Calculations on CdCu4S8Sn2Zn [No. 111] with DFT-PBEsol yield a volume of 20.1 Å³/atom.
Calculations on C3SiZr4 [No. 194] with DFT-PBEsol (remark: without LO-TO splitting) yield a top optical phonon of 633 cm-1.
Calculations on AlN (ε_biax = +3% in the (0001) plane, all other strains zero) with SevenNet-0 (machine-learned potential) yield an energy relative to the unstrained cell of 27.63 meV/atom and a mean in-plane stress, positive in tension of 13.12 GPa.
Calculations on β-GaS [P63/mmc] (-1.5% biaxial strain in the (0001) plane) with PBE+D3(BJ) yield a lowest optical phonon at the zone centre (negative if imaginary) of 25.54 cm⁻¹.
With DFT (LDA), we obtain for C8Hf5Nb3 [No. 123] ((100) biaxial strain, ε = +0.75%) a density of states within about 0.4 eV of the Fermi level of 0.251 states/eV per atom.
Calculations on PbGeO2 [P4/nmm] with DFT-HSE06 yield a calculated smallest direct gap of 2.418 eV.
Calculations on Na6OS5 [No. 157] ((0001) biaxial strain, ε = -1.5%) with DFT-PBEsol yield an energy relative to the unstrained cell of 2.145 meV/atom and a mean in-plane stress, positive in tension of -1.048 GPa.
With DFT-PBE, we obtain for InLaPt [No. 189] an energy of formation of -0.98 eV/atom.
Calculations on a 2D form of HfSSe with DFT-PBEsol yield a calculated band gap of 0.65 eV.
Calculations on Cr2F9Rb3 [No. 194] with PBE+U yield a calculated gap between filled and empty bands at the mesh's k-points, which can be wider than the band gap (0 if under 0.1 eV) of 4.02 eV.
With optB86b-vdW, we obtain for MoSeTe [No. 160] a calculated smallest direct gap of 1.312 eV.
Calculations on SSeTe2W2 [No. 156] (at 0.5 GPa) with r2SCAN+rVV10 (remark: doubtful) yield a mean electron mass of 0.49 m_e.
With CHGNet 0.3.0 (machine-learned potential), we obtain for AuCoCu2Sn4 [No. 156] (at 3 GPa) a volume of 18.9 Å³/atom.
Calculations on rutile GeO2 [No. 136] with DFT (LDA) (remark: doubtful: it includes the strain energy of another functional's geometry) yield an energy relative to the C2/c structure of -206.1 meV/atom.
Calculations on Li2S4SnSr [No. 121] with DFT-r2SCAN yield a mean electron mass of 0.67 m_e.
With DFT-r2SCAN, we obtain for AgSb [No. 194] a calculated band gap of 0.00 eV.
Calculations on GeO4Sn2Zn [No. 8] with GLLB-SC yield a calculated band gap of 2.55 eV.
Calculations on NaH2OCl [Cmcm] (at 4.5 GPa) with HSE06@PBE yield a calculated band gap of 7.14 eV.
Calculations on MoS4Ti [No. 187] ((0001) biaxial strain, ε = -1.5%) with r2SCAN+rVV10 (remark: doubtful) yield a density of states within about 0.2 eV of the Fermi level of 0.129 states/eV per atom.
Calculations on MgSiN2 [P3m1] with DFT-HSE06 yield a calculated smallest direct gap of 2.881 eV. In the lab, MgSiN2 (Pna21) shows a smallest direct gap of 6.35 eV (film, optical transmittance).
With LDA (VWN), we obtain for Sc5Sn3 [No. 193] a density of states within about 0.4 eV of the Fermi level of 0.787 states/eV per atom.
Calculations on Co6Tl6Zr [No. 71] with DFT-PBE yield a volume of 17.6 Å³/atom.
With DFT (LDA), we obtain for Cr3MnTe4 [No. 10] (remark: doubtful: it includes the strain energy of another functional's geometry) an energy of formation of 0.19 eV/atom.
Calculations on BaMnO2S [No. 123] with DFT-PBEsol yield a density of states within about 0.2 eV of the Fermi level of 0.557 states/eV per atom, a spin polarisation near the Fermi level of 53.78 % and a largest spin moment on one atom of 2.984 μB.
Calculations on Co2Pd4Si3 [No. 38] with PET-OMat-S (machine-learned potential) yield a bulk modulus of 178 GPa.
With DFT (LDA), we obtain for O10Ta3V [No. 6] (ε_biax = +3.6% in the (001) plane, all other strains zero) a mean in-plane stress, positive in tension of 12.23 GPa.
Calculations on MoO8SnTe [No. 156] with PBE+D3(BJ) (remark: doubtful) yield a hole mass (harmonic mean over directions) of 3.447 m_e.
Calculations on GaBNP [P-6m2] (+0.5% biaxial strain in the (0001) plane) with PBE+D3(BJ) yield a strain normal to the (0001) plane of -0.256 %.
Calculations on Li2O3Si [No. 36] with DFT-PBEsol yield a hole mass (harmonic mean over directions) of 2.357 m_e.
Calculations on Mg2S3SeZn2 [No. 156] ((10-10) biaxial strain, ε = +0.8%) with BLYP+D3 yield a volume of 22.5 Å³/atom.
Calculations on 2H-NbSe2 [No. 194] with vdW-DF-C09 yield a density of states within about 0.2 eV of the Fermi level of 0.985 states/eV per atom, a shear modulus (Hill average) of 21.95 GPa, a Young's modulus (Hill average) of 57.34 GPa, an elastic constant C11 of 146.4 GPa, an elastic constant C12 of 51.48 GPa and an elastic constant C13 of 13.47 GPa. Measurements on it find a C11 of 106 GPa, a C12 of 14 GPa and a C13 of 31 GPa.
Calculations on NbRu [No. 123] (-2.4% strain applied along the [110] axis) with DFT-r2SCAN yield a density of states within about 0.2 eV of the Fermi level of 1.050 states/eV per atom and a mean Fermi velocity of 5.075 10⁵ m/s.